According to Vashishta (force field), zincblende InP (under uniaxial strain of +2% in the [111] direction, other dimensions fixed) (remark: without LO-TO splitting) has a highest Γ-point phonon frequency of 307 cm^-1. Experimentally, unstrained InP (zinc blende, F-43m) has a highest zone-centre phonon of 302 cm⁻¹ (confocal micro-Raman).